With MACE-MPA-0+D3(BJ) (machine-learned potential), we obtain for Bi2SeTe2 (R3m) a bulk modulus of 34 GPa. Measurements on Bi2SeTe2 (alloy, R-3m) find a bulk modulus of 38.3 GPa (synchrotron powder diffraction).
With PET-OMat-S (machine-learned potential), we obtain for CsCl-type VRu a bulk modulus of 227 GPa.
Calculations on ScAlN2 (Cm) with PET-OMAD-S (machine-learned potential) yield a mean atomic volume of 12.1 Å3/atom.
Calculations on orthorhombic magnesium germanium nitride (-1.5% (001) biaxial strain) with DFT-PBEsol yield a mean atomic volume of 11.5 Å3/atom.
With EAM (force field), we obtain for B2 nickel monoaluminide a mean atomic volume of 13.3 Å3/atom. When it is measured, the volume is 11.96 Å³/atom (diffraction).
With DFT-PBE, we obtain for a 2D form of SnGeBi4Te8 (+0.75% in-plane uniaxial strain perpendicular to the shortest lattice vector) an ionisation energy of 5.02 eV.
With SevenNet-l3i5 (machine-learned potential), we obtain for CrMnSe2 (P4/mmm) (remark: without LO-TO splitting) a top zone-centre optical mode of 175 cm^-1.
With DFT-PBE, we obtain for Ti3WSi4 (Pmmm) a formation enthalpy of -0.38 eV/atom.
Calculations on Mg3GeO4 (Cm) with DFT (LDA) (remark: doubtful: it includes the strain energy of another functional's geometry) yield a formation enthalpy of -2.26 eV/atom.
With PBE0, we obtain for wurtzite indium monoantimonide a computed band gap Eg of 0.62 eV. In experiments on InSb (cubic, F-43m), the band gap is 0.18 eV (300 K).
Calculations on AuMnSn (F-43m) with DFT-PBEsol yield an electronic DOS in a window of about ±0.2 eV centered on the Fermi energy of 0.294 states/eV per atom, an average band velocity magnitude at EF of 8.226 10⁵ m/s, a spin polarisation near the Fermi level of 31.95 % and a max. atomic spin moment ms of 4.022 μ_B. When it is measured, the ordered moment is 3.8 μB (for Mn).
With mBJ, we obtain for CdSnSiGeO7 (P1) (-1.2% uniaxial strain along [010]) a computed direct gap Eg,dir of 4.521 eV.
With Stillinger-Weber (force field), we obtain for CdZnSeTe (R3m) (-2.4% (10-10) biaxial strain) a min. optical phonon freq. at Γ (imag. as negative) of 68.56 cm^-1.
With DFT-PBEsol, we obtain for Ga3AsSb2 (Imm2) (keeping the In3AsSb2 lattice) a bulk modulus of 18 GPa.
With HSE06@PBE, we obtain for a 2D form of HfZrN2Br2 an electron affinity (EA) of 3.76 eV.
With DFT-PBE, we obtain for CdHgSe2 (P-4m2) a calculated density of 6.474 g/cc, a ⟨dNN⟩ of 2.689 Å, a lattice parameter a of 4.408 Å, a lattice constant c of 6.216 Å and a mean distance d_avg of the 4 nearest atoms from the Se site of 2.697 Å.
Calculations on La2ScGaO6 (P4/mmm) with DFT-PBE yield a lattice parameter a of 4.020 Å, a lattice constant c of 7.914 Å, a calculated density of 6.342 g/cc and a ⟨dNN⟩ of 2.133 Å.
With DFT-PBEsol, we obtain for cryolite-type sodium hexafluoroscandate (-2% (001) biaxial strain) a computed direct gap Eg,dir of 7.069 eV.
With GFN1-xTB (tight binding), we obtain for GaAs (P63mc) (on the lattice of InAs) an elastic tensor component C44 of 20.72 GPa, an isotropic Poisson ratio (VRH) of 0.155, a polycrystalline longitudinal sound velocity of 3.628 km s⁻¹, a transverse elastic wave velocity in the polycrystal of 2.317 km s⁻¹ and a Debye temperature from elastic wave velocities of 249.4 K. As measured, unstrained GaAs (F-43m) has a Poisson's ratio of 0.25, a longitudinal speed of sound of 5.15 km/s (acoustic velocity for backward Brillouin scattering), a transverse speed of sound of 3.35 km/s (300 K) and a Debye temperature of 360 K (effective value at 300 K).
With DFT-r2SCAN, we obtain for GaAl2As3 (P-3m1) a formation enthalpy of -0.19 eV/atom.
With DFT-HSE06, we obtain for LiScS2 (R-3m) (-1% (0001) biaxial strain) a computed direct gap Eg,dir of 3.623 eV.
Calculations on B2 CoFe (Pm-3m) with DFT-PBEsol yield an electronic DOS in a window of about ±0.2 eV centered on the Fermi energy of 0.732 states/eV per atom, an average band velocity magnitude at EF of 3.407 10⁵ m/s, a spin polarisation near the Fermi level of -61.07 % and a max. atomic spin moment ms of 2.709 μ_B. In the lab, it shows an ordered moment of 2.9 μB (for Fe, ordered alloy, neutron diffraction and magnetometer).
Calculations on VNbC2 (P4/mmm) with DFT-PBEsol yield a bulk modulus of 319 GPa.
With PET-OMat-S (machine-learned potential), we obtain for AuCu5Sn6 (P-3m1) a bulk modulus of 72 GPa.
Calculations on Ta2NbN3 (P-6) (-2.4% (0001) biaxial strain) with DFT-PBE (remark: doubtful) yield an electronic DOS in a window of about ±0.2 eV centered on the Fermi energy of 0.104 states/eV per atom.
Calculations on CuIn2SnO6 (P-6m2) (at 10 GPa) with r²SCAN+rVV10 yield a total magnetic moment per atom of 0.12 μ_B/atom.
With LAK, we obtain for TaNb3CN3 (Pmm2) a mean atomic volume of 11.3 Å3/atom.
Calculations on potassium metaniobate (KNbO3) (Pm-3m) (+1% (001) biaxial strain) with DFT-PBEsol yield a mean atomic volume of 12.8 Å3/atom. Experimentally, unstrained KNbO3 (P4mm) has a volume of 12.98 Å³/atom (diffraction).
With DFT-PBEsol, we obtain for MgCdMn2O4 (Pm) a mean atomic volume of 13.5 Å3/atom.
With DFT-HSE06, we obtain for SnSi3 (P3m1) ([1-100] axis strained by +3.6%, remaining dimensions unchanged) a computed direct gap Eg,dir of 0.287 eV.
With GW (G0W0 from PBE), we obtain for orthorhombic indium(II) sulfide (Pnnm before geometry optimization) a computed band gap Eg of 1.51 eV. Experiment gives InS (Pnnm) a band gap of 2.07 eV (β, orthorhombic, indirect).
With TPSS, we obtain for Al2NP (R3m) (+2.4% (0001) biaxial strain, out-of-plane dimension fixed) a computed band gap Eg of 0.00 eV.